Calculated properties

formula  space group  theory  remark  ω$_{max}$(Γ) [cm⁻¹]  lab value
GaAlP2  P-4m2  GGA-PBEsol  without LO-TO splitting  434  -
NaCl-type CaSe  -  GGA-PBEsol  without LO-TO splitting  182  highest zone-centre phonon 168 cm⁻¹ (single crystal, infrared reflection)